Calculated properties

When FeGa<sub>2</sub>Te<sub>4</sub> (#111) is calculated with DFT-LDA (remark: not the ground state), the DOS within ~0.2 eV of E<sub>F</sub> is 0.486 states/eV per atom, the spin polarization near the Fermi level is -75.06 % and the max. atomic spin moment m<sub>s</sub> is 3.272 Bohr magnetons.
We ran DFT-LDA on WRuRhPt (#47) and found that its DOS within ~0.2 eV of E<sub>F</sub> is 0.824 states/eV per atom and its average band velocity magnitude at E<sub>F</sub> is 3.758 10⁵ m/s.
We ran r2SCAN meta-GGA on zincblende magnesium telluride (-1% biaxial strain in the (111) plane) and found that its mean atomic volume is 33.3 A^3/atom. Experimentally, unstrained MgTe (P63mc) has a volume of 33.00 Å³/atom (diffraction).
When vacancy-ordered double perovskite cesium hexabromotellurate (on the lattice of Cs2TeCl6) is calculated with HSE06 hybrid DFT, the mean nearest-neighbour (NN) spacing is 2.932 Å and the d<sub>avg</sub> (Br site to first-shell neighbours) is 2.685 Å.